Simulation summary

Within MS-PBEl, a neutral missing O atom (next to 3 Ca and 3 V) in Ca2VO3 (C2/m) (48 atoms/cell) is found to have a total magnetic moment per cell of 0.000 μ_B and a highest spin moment of any atom of 2.522 μ_B.
Within PBEsol, Fe2Pd8Al (C2/m) is found to have a N(E) within ~0.4 eV of EF of 0.743 states/eV per atom, a spin polarization near the Fermi level of -40.96 % and a highest spin moment of any atom of 3.191 μ_B.
CoCu6 (R-3) was studied in MACE-MPA-0 (machine-learned potential), where its V/N equals 12 Å³ per atom.
Ti6TaIn5 (Cmmm) was studied in r2SCAN+D3(BJ), where its N(E) within ~0.4 eV of EF equals 0.836 states/eV per atom.
A neutral Mn-on-Cr antisite defect (next to 4 Cr and 4 Mn) in TiCr2Mn (F-43m) (32 atoms/cell) was studied in HSE06, where its N(E) within ~0.4 eV of EF equals 0.589 states/eV per atom.
Within PBEsol, Pt5Ni(10-10) (P-62m) (t_film = 12.2 Å) is found to have an E_vac − EF of 5.3 eV.
Within PBEsol, Li2SrAsH (Cmcm) is found to have a direction-averaged hole mass mh (harmonic mean) of 0.362 m0, a G_Hill of 30.59 GPa, an E_VRH of 72.95 GPa, a polycrystalline Poisson's ratio ν (Hill average) of 0.192 and a longitudinal sound velocity vl (polycrystalline) of 4.774 km s⁻¹.
Ti5ZnAl2 (C2/m) was studied in LDA, where its N(E) within ~0.4 eV of EF equals 1.000 states/eV per atom.
A (11-20) film of Pt2ZnGe2 (about 9 Å thick (on the ordered crystal's own axes), with Ag for the outermost Pt) was studied in r²SCAN, where its E_vac − EF equals 4.3 eV.
Within evGW0@r2SCAN, a sheet of Al2B4N5P (R3) (1 layer) is found to have a calculated E_gap of 4.1 eV.
A neutral interstitial H atom in Ca2Zn3InGa4 (P-4m2) (30-atom supercell, referenced to the pure elements) was studied in r²SCAN, where its defect formation energy equals 0.4 eV.
Ta4Nb5(10-10) (P-3m1) (t_film = 4.0 Å) was studied in PBEsol, where its N(E) within ~0.2 eV of EF equals 1.682 states/eV per atom.
Within HSE06, Cl replacing F (next to 1 Mg and 2 Mn) in MgMnF4 (P2_1/c) (1 out of 24) is found to have a cell parameter a of 5.773 Å, a unit cell dimension b of 4.860 Å, a lattice constant c of 5.735 Å, an average bond length at the dopant site (3 nearest neighbors) of 2.347 Å and a per-atom volume change ΔV/V0 of 2.929 %.
The (100) surface of Ba4SbTe2Cl (I4/mmm) (3.4 Å film) was studied in N12 (remark: doubtful: it includes the strain energy of another functional's geometry), where its E_surf equals 0.3 J m⁻².
Ti4As3 (I-43d) was studied in r²SCAN, where its cell parameter a equals 7.669 Å.
Within HSE06, the (11-20) surface of HgSbAs (R3m) (3.9 Å film) is found to have an E_vac − EF of 4.7 eV.
Within r²SCAN, ScHfZn2(110) (Fm-3m) (t_film = 9.3 Å) is found to have a N(E) within ~0.2 eV of EF of 0.887 states/eV per atom.
Within HSE06, a neutral C interstitial in CaY8 (I4/mmm) (27-atom cell, Y-rich) (remark: doubtful: it includes the strain energy of another functional's geometry) is found to have a defect formation energy of -1.1 eV.
B4NP2As(010) (Cm) (t_film = 4.6 Å) was studied in PET-MAD-S 1.6 (machine-learned potential), where its E_surf equals 1.0 J m⁻².
NaSr4Ta3O12 (Im-3m) was studied in r2SCAN+rVV10, where its V/N equals 13 Å³ per atom.
Within DD-r2SCANH, GaS (R-3m) is found to have a calculated maximum gap around the Fermi energy of 2.558 eV and a calculated energy gap between occupied and unoccupied states of 2.558 eV. Measurements on GaS (3-layer polytype, R-3m) find a band gap of 2.55 eV (film, room-temperature photoluminescence).
A neutral missing Cu atom (site 1 of 5) in ScZrCu10 (Pmmm) (24-atom supercell, referenced to the pure elements) was studied in HSE06 (remark: doubtful: it includes the strain energy of another functional's geometry), where its defect formation energy equals 0.8 eV.
Within HSE06, TiO2-II (Pbcn) is found to have a calculated maximum gap around the Fermi energy of 4.238 eV and a calculated energy gap between occupied and unoccupied states of 4.238 eV. Measurements on TiO2 (Pbcn) find a band gap of 3.18 eV (powder, nanostructure, valence-loss EELS and UV-VIS diffuse reflectance).
Within r2SCAN+rVV10, P replacing O (site 1 of 14) in La2Si2O7 (P1) (1 out of 28) (remark: doubtful: it includes the strain energy of another functional's geometry) is found to have an energy of substitution of 6.8 eV.
BaAuAl6 (P4/mmm) was studied in r²SCAN, where its cell parameter a equals 4.471 Å and its lattice constant c equals 8.495 Å.
Vanadium replacing Ta in M-type GdTaO4 (1 out of 4) was studied in PBEsol, where its total magnetic moment per cell equals 28 μ_B and its highest spin moment of any atom equals 6.878 μ_B.
Within PBEsol, Sc3P(010) (Pnma) (t_film = 12.4 Å) is found to have a N(E) within ~0.2 eV of EF of 1.196 states/eV per atom.
Within r²SCAN, Sc2SiSe(110) (Cmcm) (t_film = 7.6 Å) is found to have an E_surf of 1.6 J m⁻².
Within AM05, Ru3CoRh2Al6 (Cmmm) is found to have a V/N of 13 Å³ per atom.
Within PBEsol, CaV2Ga4(101) (I4/mmm) (t_film = 8.1 Å) is found to have an E_surf of 1.5 J m⁻².
Within HSE06, CuCdHgAlS4 (I-4) is found to have a V/N of 22 Å³ per atom.
Within PET-MAD-S 1.6 (machine-learned potential), CsCNSe(010) (Pnma) (t_film = 12.7 Å) is found to have an E_surf of 0.1 J m⁻².